* monoclinic NiCo2Se4 (C2/m): r2SCAN volume 16.7 Å³/atom
* GeS2 (germanium disulfide) (P42/nmc): r2SCAN+rVV10 volume 22.2 Å³/atom; vs measured: GeS2 (I-42d): volume 22.88 Å³/atom (diffraction)
* (ScxAl1−x)2O3 (x = 0.979) (Ia-3), randomly mixed alloy: r2SCAN volume 11.8 Å³/atom
* Sc0.5Hf0.5CoGe (Pnma), random alloy: r2SCAN volume 15.2 Å³/atom
* GdxBi1−xVO4 (x = 0.25) (I41/amd), randomly mixed alloy: r2SCAN volume 14.2 Å³/atom
* NiAs-type RhBi: r2SCAN volume 21.0 Å³/atom; vs measured: volume 20.55 Å³/atom (diffraction)
* Ba2YGaTe5 (Cmc21): r2SCAN+rVV10 volume 35.4 Å³/atom; vs measured: volume 34.73 Å³/atom (153 K, diffraction)
* YSi0.5Co0.5 (Cmcm), random alloy: r2SCAN volume 21.6 Å³/atom
* CuScxGa1−xO2 (x = 0.633) (R-3m), randomly mixed alloy: r2SCAN volume 12.0 Å³/atom
* Zr(S1−xOx)2 (x = 0.2565) (P-3m1), randomly mixed alloy: r2SCAN+rVV10 volume 21.6 Å³/atom
* Co2Fe0.75Ta0.25Ga (Fm-3m), randomly mixed alloy: r2SCAN volume 11.8 Å³/atom
* Ba2LaIrO6 (P42/m): r2SCAN volume 15.8 Å³/atom
* NbRuP (Pnma): r2SCAN volume 14.1 Å³/atom
* BaSr3Pt (I4mm): r2SCAN+rVV10 volume 46.3 Å³/atom
* γ-tantalum oxynitride: r2SCAN volume 13.4 Å³/atom; vs measured: volume 13.51 Å³/atom (diffraction)
* InGeS3 (P-31m): r2SCAN+rVV10 volume 22.5 Å³/atom
* CsBi2CuBr8 (P-1): r2SCAN+rVV10 volume 36.7 Å³/atom
* ordered Cd0.5Zn0.5Se (I-42d): r2SCAN+rVV10 volume 25.2 Å³/atom
* BiNbO4 (Cmc21): r2SCAN volume 13.9 Å³/atom; vs measured: BiNbO4 (P-1): volume 13.55 Å³/atom (diffraction)
* (AgxCu1−x)2CdSiS4 (x = 0.125) (Pmn21), randomly mixed alloy: r2SCAN volume 19.5 Å³/atom
* ZrMoP (P-62m): r2SCAN volume 16.0 Å³/atom
* Al0.933Sc0.067N (P63mc), random alloy: r2SCAN volume 10.6 Å³/atom
* AlxGa1−xP (x = 0.369) (F-43m), randomly mixed alloy: r2SCAN volume 20.4 Å³/atom
* Cu2Zn0.25Mn0.75SiS4 (Pmn21), randomly mixed alloy: r2SCAN volume 18.3 Å³/atom
* cadmium silicon phosphide chalcopyrite: r2SCAN volume 21.2 Å³/atom
* Ba5Ru2O10 (P63/mmc): r2SCAN volume 16.2 Å³/atom; vs measured: volume 16.32 Å³/atom (293 K, diffraction)
* PdBi2 (I4/mmm): r2SCAN+rVV10 volume 24.6 Å³/atom; vs measured: volume 24.46 Å³/atom (diffraction)
* BeTe1−xSx (x = 0.031) (F-43m), randomly mixed alloy: r2SCAN volume 22.3 Å³/atom
* LaPdAs (P63/mmc): r2SCAN volume 22.4 Å³/atom
* (TaxV1−x)2O5 (x = 0.375) (C2/c), randomly mixed alloy: r2SCAN volume 10.9 Å³/atom
* MoSCl3 (C2/c): r2SCAN+U+rVV10 volume 24.0 Å³/atom; vs measured: volume 23.46 Å³/atom (293 K, diffraction)
* CaSnxRu1−xO3 (x = 0.5) (Pnma), randomly mixed alloy: r2SCAN volume 11.9 Å³/atom